DFT results

Experimentally, TiS2 (C2/m) has a volume of 39.12 Å³/atom (diffraction). With GFN1-xTB (tight binding), we obtain for TiS2 (Pa-3) a cell volume per atom of 16.5 Å^3/atom.